| Crystal | Space group | experimental value | Theory | Remark | Result |
|---|---|---|---|---|---|
| trigonal iron silver germanide (Fe2AgGe) | #147 | - | DFT-r2SCAN | the magnetic order is undecided | largest atomic moment 2.79 μB; magnetisation 0.98 T; size of the spin polarisation at Fermi level 9 %; lead of parallel spins over the best other order 2 meV per magnetic atom |
| tetragonal MgCoPt2 intermetallic | #123 | - | DFT-PBEsol | - | largest atomic moment 1.98 μB; magnetisation 0.00 T; size of the spin polarisation at Fermi level 0.00 %; lead of parallel spins over the best other order -12 meV per magnetic atom |
| monoclinic europium hafnium antimonide (Eu3Hf3Sb4) | #12 | - | DFT-r2SCAN | the magnetic order is undecided | largest atomic moment 6.87 μB; magnetisation 0.85 T; size of the spin polarisation at Fermi level 67 %; lead of parallel spins over the best other order 1 meV per magnetic atom |
| PbMnZrO5 | P4/nmm | - | r2SCAN+U+rVV10 | - | largest atomic moment 2.38 μB; magnetisation 0.30 T; lead of parallel spins over the best other order 1 meV per magnetic atom |
| monoclinic strontium manganese molybdenum oxide (Sr2MnMoO6) | #14 | ordered moment 4.17 μB (for Mn, 1.8 K, neutron powder diffraction) | DFT-r2SCAN | - | largest atomic moment 4.01 μB; magnetisation 0.00 T; lead of parallel spins over the best other order -36 meV per magnetic atom |
| In2MoO3 | P-1 | - | DFT-r2SCAN | the magnetic order is undecided | largest atomic moment 0.08 μB; magnetisation 0.02 T; size of the spin polarisation at Fermi level 14 %; lead of parallel spins over the best other order 1 meV per magnetic atom |
| trigonal zinc molybdenum oxide (ZnMo2O6) | #150 | - | DFT-r2SCAN | - | largest atomic moment 0.57 μB; magnetisation 0.24 T; size of the spin polarisation at Fermi level 94 %; lead of parallel spins over the best other order 20 meV per magnetic atom |
| tetragonal cesium manganese selenide (CsMnSe2) | #119 | - | DFT-r2SCAN | - | largest atomic moment 3.95 μB; magnetisation 0.38 T; size of the spin polarisation at Fermi level 100 %; lead of parallel spins over the best other order 14 meV per magnetic atom |
| trigonal Ti4Co3Pd9 intermetallic | #164 | - | DFT-r2SCAN | - | largest atomic moment 1.61 μB; magnetisation 0.16 T; size of the spin polarisation at Fermi level 47 %; lead of parallel spins over the best other order 11 meV per magnetic atom |
| orthorhombic gold ruthenium oxide (Au2RuO5) | #74 | - | r2SCAN+rVV10 | - | largest atomic moment 0.58 μB; magnetisation 0.00 T; lead of parallel spins over the best other order -54 meV per magnetic atom |
| monoclinic rubidium nitride (RbN) | #11 | - | DFT-r2SCAN | the magnetic order is undecided | largest atomic moment 0.16 μB; magnetisation 0.00 T; size of the spin polarisation at Fermi level 0.00 %; lead of parallel spins over the best other order -3 meV per magnetic atom |
| CrMn3Ga2 | P4mm | - | DFT-PBEsol | - | largest atomic moment 0.92 μB; magnetisation 0.00 T; size of the spin polarisation at Fermi level 0.00 %; lead of parallel spins over the best other order -7 meV per magnetic atom |
| monoclinic gallium iron oxide | #8 | FeGaO3 (Pna21): ordered moment 4.5 μB (for Fe, Fe2 site); FeGaO3 (orthorhombic Pc2_1n, Pna21): saturation moment per atom 0.09 μB (ceramic, 5 K, vibrating sample magnetometry) | r2SCAN+U | - | largest atomic moment 3.97 μB; magnetisation 0.00 T; lead of parallel spins over the best other order -152 meV per magnetic atom |
| rhombohedral yttrium iron ruthenium boride (YFe2RuB2) | #166 | - | DFT-r2SCAN | - | largest atomic moment 2.13 μB; magnetisation 0.65 T; size of the spin polarisation at Fermi level 43 %; lead of parallel spins over the best other order 15 meV per magnetic atom |
| monoclinic Fe3Al8 intermetallic | #15 | - | DFT-r2SCAN | - | largest atomic moment 1.18 μB; magnetisation 0.00 T; size of the spin polarisation at Fermi level 0.00 %; lead of parallel spins over the best other order -53 meV per magnetic atom |
| orthorhombic Y4Co19Ir intermetallic | #44 | - | DFT-r2SCAN | - | largest atomic moment 1.89 μB; magnetisation 1.08 T; size of the spin polarisation at Fermi level 65 %; lead of parallel spins over the best other order 79 meV per magnetic atom |